Computed values

Calculations on ordered CdS₀.₄Se₀.₄Te₀.₂ (space group Imm2, #44) with PBEsol yield a lowest optical phonon at the zone centre (negative if imaginary) of 29.23 cm⁻¹, a mean lattice thermal conductivity at 300 K of 4.117 W/(m K) and a mean lattice thermal conductivity at 300 K with a single isotope of each element of 4.180 W/(m K).
With WC, we obtain for LiScPtSi (space group F-43m) (+2% biaxial strain in the (001) plane) a theoretical band gap of 1.12 eV.
Calculations on MgNi (space group P4/mmm, #123) with r2SCAN yield a formation energy of -0.09 eV per atom.
Calculations on ordered ZnS₀.₄Se₀.₂Te₀.₄ (space group R3m, #160) with Stillinger-Weber (force field) (remark: without LO-TO splitting) yield a highest zone-center phonon of 440 cm⁻¹.
With HSE06, we obtain for YScAg (space group I4mm) a bulk modulus of 62 GPa.
Calculations on Ba₈P₄SO (space group C2/m, #12) with r2SCAN yield a formation energy of -1.55 eV per atom.
Calculations on half-Heusler HfPtGe (space group F-43m, #216) with r²SCAN+SOC yield an electron effective mass of 1.01 electron masses.
Calculations on SrAgZnGa₂ (space group I-4m2, #119) with GAM yield a density of states within about 0.2 eV of the Fermi level of 0.503 states/eV per atom.
Calculations on FrLiS (space group Cmcm, #63) with r2SCAN yield an electron effective mass of 0.32 electron masses.
Calculations on CoPtSi₄ (space group P4/mmm, #123) (at 6 GPa) with BEEF-vdW yield a density of states within about 0.2 eV of the Fermi level of 0.212 states/eV per atom.
Calculations on Ag2O3 (space group Fdd2) with AM05 yield a volume of 12.5 Å³ per atom. Experiment gives it a volume of 12.36 Å³/atom (diffraction).
With PBEsol, we obtain for BaRuP (space group P4/nmm, #129) an elastic constant C33 of 32.24 GPa, an elastic constant C44 of 5.20 GPa, a Drude plasma energy (mean over directions) of 2.512 eV, a Drude plasma energy (in the basal plane) of 2.676 eV, a Drude plasma energy (along c) of 2.146 eV and a resistivity times mean free path, ρλ (mean over directions) of 24.84 10⁻¹⁶ Ω m².
Calculations on GeTiO4 (space group Cc) with DD-r²SCANH yield a theoretical smallest direct gap of 8.574 eV.
Calculations on Sr2RuInO6 (space group Fm-3m) (on the lattice of Sr2RuAlO6) with HSE06 yield a largest spin moment on one atom of 1.745 μB.
Calculations on Ag₂GeS₂Te (space group Cmc2₁, #36) with r2SCAN yield a volume of 25.2 Å³ per atom.
With BLYP, we obtain for LaNi₃ZnAl (space group P2/m, #10) a volume of 16.3 Å³ per atom.